DFT results

Calculations on DyFeO₃ (Pnma) with HSE06 (remark: 4f levels left out) yield a calculated band gap Eg of 3.64 eV. Experiment gives DyFeO3 (Pnma) a band gap of 2.1 eV (nanostructure). Calculations on rock-salt CsF with HSE06 yield a calculated band gap Eg of 7.15 eV. When CsF (Fm-3m) is measured, the band gap is 10.0 eV. With rVV10, we obtain for OsTe2 (Pa-3) a calculated band gap Eg of 0.00 eV. Calculations on Na₂CdSnS₄ (C2) (after r2SCAN+rVV10 structural relaxation) with CAM-B3LYP yield a calculated band gap Eg of 5.61 eV. With B3LYP, we obtain for ZrCl₃ (P6₃/mcm) (remark: it relaxed far from the starting structure) a calculated band gap Eg of 1.57 eV. Calculations on perovskite BaSnO₃ (r2SCAN-optimized structure) with G0W0 from PBE yield a calculated band gap Eg of 2.57 eV. When it is measured, the band gap is 3.0 eV (perovskite, approximate). Calculations on melilite-type Sr₂CdGe₂OS₆ (r2SCAN-optimized structure) with LC-ωPBE yield a calculated band gap Eg of 8.80 eV. When it is measured, the band gap is 2.95 eV (tetragonal). Calculations on orthorhombic FeTe₂ with PBE0 yield a calculated band gap Eg of 1.97 eV. When FeTe2 (Pnnm) is measured, the band gap is 0.35 eV (electrical transport). Calculations on Tl₆SI₄ (P4/mnc) with LDA yield a calculated band gap Eg of 1.07 eV. Measurements on it find a band gap of 2.04 eV (direct). With PBEsol-1/2, we obtain for NaCl-type NdN (r2SCAN-optimized structure) (remark: 4f levels left out) a calculated band gap Eg of 1.59 eV. With B3LYP, we obtain for kesterite Cu₂ZnGeSe₄ (r2SCAN-optimized structure) a calculated band gap Eg of 1.26 eV. In the lab, it shows a band gap of 1.38 eV (powder, diffuse reflectance). With HSE06, we obtain for tetragonal CsPb₂Br₅ (after r2SCAN+rVV10 structural relaxation) a calculated band gap Eg of 3.87 eV. Measurements on it find an optical gap of 3.4 eV (tetragonal layered, single crystal, UV-vis absorption). With MS2, we obtain for RuGa₂ (Fddd) a calculated band gap Eg of 0.26 eV. Experimentally, it has a band gap of 0.42 eV. Calculations on defect chalcopyrite CdIn2Te4 (I-4) (on the r2SCAN+rVV10 structure) with G0W0 from HSE06 yield a calculated band gap Eg of 1.99 eV. Experimentally, it has a band gap of 1.15 eV (indirect). With r2SCAN0, we obtain for cotunnite (PbCl₂) (after r2SCAN+rVV10 structural relaxation) a calculated band gap Eg of 5.81 eV. Experiment gives it a band gap of 4.86 eV (probably a direct gap, at an unstated temperature, from optical spectra, on microcrystals embedded in NaCl). Calculations on TiOBr (Pmmn) (at the r2SCAN+U+rVV10 geometry) with G0W0 from r2SCAN yield a calculated band gap Eg of 1.63 eV. In the lab, it shows an optical gap of 2.0 eV (roughly, between 4 and 300 K, by optical transmittance, on a single crystal). With LC-ωPBE, we obtain for rock-salt SrS (after r2SCAN+rVV10 structural relaxation) a calculated band gap Eg of 8.30 eV. In the lab, it shows a band gap of 4.1 eV. Calculations on layered LiCoO₂ with vdW-DF2 yield a calculated band gap Eg of 1.19 eV. Calculations on 3R-ZrCl₂ (R3m) with HSE06 yield a calculated band gap Eg of 1.47 eV. With HSEsol, we obtain for HgCr₂Se₄ (Fd3̄m) a calculated band gap Eg of 0.34 eV. Measurements on it find a band gap of 0.8 eV (295 K, optical absorption edge). Calculations on Cs2Hg3S4 (Ibam) (on the r2SCAN+rVV10 structure) with G0W0 from r2SCAN yield a calculated band gap Eg of 3.30 eV. When it is measured, the optical gap is 2.8 eV (roughly, at an unstated temperature). Calculations on CdI2-type TiCl2 (P-3m1) with AM05 (remark: it relaxed far from the starting structure) yield a calculated band gap Eg of 0.00 eV. With CAM-B3LYP, we obtain for CaZn₂P₂ (P3̄m1) (r2SCAN-optimized structure) a calculated band gap Eg of 4.04 eV. With TASK, we obtain for Rb2TeI6 (Fm-3m) (on the r2SCAN+rVV10 structure) a calculated band gap Eg of 1.82 eV. Experiment gives Rb2TeI6 (P4/mnc) an optical gap of 1.43 eV (optical). Calculations on BeAl6O10 (P21/c) with rev-vdW-DF2 yield a calculated band gap Eg of 5.38 eV. Calculations on La₄InSbS₉ (P4₁2₁2) (r2SCAN-optimized structure) with HSE06 yield a calculated band gap Eg of 3.20 eV. Experiment gives La4InSbS9 (P41212) an optical gap of 2.07 eV. Calculations on greenockite (CdS) (after r2SCAN+rVV10 structural relaxation) with G0W0 from r2SCAN yield a calculated band gap Eg of 2.48 eV. As measured, CdS (P63mc) has a band gap of 2.45 eV (wurtzite). With CAM-B3LYP, we obtain for CaZnOS (P6₃mc) (r2SCAN-optimized structure) a calculated band gap Eg of 6.89 eV. In experiments on it, the band gap is 3.7 eV (experimental value quoted from Sambrook et al. 2007). With r2SCAN+rVV10, we obtain for layered LiVO2 (R-3m) a calculated band gap Eg of 0.48 eV. Calculations on RbPSe₆ (Pca2₁) (after r2SCAN+rVV10 structural relaxation) with G0W0 from PBE yield a calculated band gap Eg of 2.77 eV. With DD-RSH-CAM with spin-orbit coupling, we obtain for Pb4V2O4(Se2O5)(SeO3)4 (Fdd2) (on the HSE06 structure) a calculated band gap Eg of 5.22 eV. Calculations on chalcopyrite CuAlS2 (I-42d) (on the r2SCAN structure) with DD-r2SCANH with spin-orbit coupling yield a calculated band gap Eg of 3.47 eV. Experiment gives it a band gap of 3.5 eV (optical absorption and thermoreflectance).